When 1T-hafnium disulfide (-2% biaxial strain in the (0001) plane) is calculated with LDA, the atomic volume is 19.9 A^3/atom.
When TaSbO5 (I4mm, No. 107) is calculated with PW91, the atomic volume is 19.2 A^3/atom.
We ran r²SCAN on antiperovskite SnCa3O and found that its atomic volume is 22.5 A^3/atom. Experiment gives it a volume of 22.59 Å³/atom (diffraction).
We ran vdW-DF-cx on α-lead(II) oxide (P4/nmm, No. 129) and found that its atomic volume is 20.4 A^3/atom. Experimentally, it has a volume of 19.84 Å³/atom (diffraction).
When CdCsI2Br (C2, No. 5) is calculated with GGA-PBEsol, the atomic volume is 37.5 A^3/atom.
When NiCo7 (Pmm2, No. 25) is calculated with GGA-PBEsol, the atomic volume is 10.3 A^3/atom.
We ran CHGNet 0.3.0 (machine-learned potential) on ordered Ga0.5Al0.5N (Cm, No. 8) (-2% biaxial strain in the (010) plane) and found that its atomic volume is 10.9 A^3/atom.
We ran optB88-vdW on carbon (Fd-3m, No. 227) and found that its atomic volume is 5.8 A^3/atom. Experimentally, it has a volume of 5.67 Å³/atom (293 K, diffraction).
When Hf3Zr2N5 (R-3m) (+1% uniaxial strain along [1-100]) is calculated with r²SCAN, the atomic volume is 11.8 A^3/atom.
We ran GGA-PBE on TaSi4C5 (P3m1) and found that its atomic volume is 11.3 A^3/atom.
We ran GGA-PBEsol on InB2AlP4 (Amm2, No. 38) (+1% uniaxial strain along [001]) and found that its atomic volume is 16.6 A^3/atom.
We ran SevenNet-0 (machine-learned potential) on FePtPdNi (Pmmm) (-1.2% biaxial strain in the (010) plane) and found that its atomic volume is 13.5 A^3/atom.
We ran MACE-MPA-0 (machine-learned potential) on copper stannate (R-3, No. 148) (remark: not the ground state) and found that its atomic volume is 11.7 A^3/atom.
When Ag5PS4I2 (Amm2, No. 38) (-1% biaxial strain in the (001) plane) is calculated with PET-OMat-S (machine-learned potential), the atomic volume is 24.8 A^3/atom.
We ran GGA-PBE on SnLa2N2S2 (P-6m2, No. 187) (at 3 GPa) and found that its atomic volume is 20.2 A^3/atom.
We ran LDA on InBP2 (R3m, No. 160) (-2.4% biaxial strain in the (0001) plane) and found that its atomic volume is 17.0 A^3/atom.
We ran SevenNet-0 (machine-learned potential) on AsNbO4 (P-4m2) and found that its atomic volume is 11.5 A^3/atom.
When VTa4TiC4 (C2/m, No. 12) (+1% biaxial strain in the (001) plane) is calculated with PET-OMat-S (machine-learned potential), the atomic volume is 12.4 A^3/atom.
When PbSi5Ge6 (P3m1, No. 156) (-2% uniaxial strain along [0001]) is calculated with GGA-PBE, the atomic volume is 23.4 A^3/atom.
When GeBi2Sb2Te7 (P-3m1) (+1% biaxial strain in the (0001) plane) is calculated with LDA, the atomic volume is 31.4 A^3/atom.
When rock-salt TiC (Fm-3m) is calculated with GGA-PBE, the atomic volume is 10.2 A^3/atom. In experiments on it, the volume is 10.13 Å³/atom (diffraction).
We ran GFN1-xTB (tight binding) on Ga5InN6 (P3m1, No. 156) (-1.5% biaxial strain in the (0001) plane) and found that its atomic volume is 13.3 A^3/atom.
When Al4AuPd (R-3m, No. 166) (at 5 GPa) is calculated with MACE-MPA-0 (machine-learned potential), the atomic volume is 17.2 A^3/atom.
When V2Sm3Se6S2 (R-3c, No. 167) is calculated with GGA-PBE, the atomic volume is 24.6 A^3/atom.